DFT results

At the SevenNet-l3i5 (machine-learned potential) level, orthorhombic MgCdZnS3 [Cmc21, no. 36] shows a cell volume per atom of 23 A^3/atom. At the DFT (PBE) level, MgSiP2 [R-3m] shows a cell volume per atom of 17 A^3/atom. Measurements on MgSiP2 (I-42d) find a volume of 20.65 Å³/atom (diffraction). According to DFT (PBEsol), orthorhombic Zn2Cd2SSeTe2 [Pmm2, no. 25] has a cell volume per atom of 27 A^3/atom. According to PET-OMat-S (machine-learned potential), monoclinic Sn3GeHf2N8 [Pm, no. 6] has a cell volume per atom of 16 A^3/atom.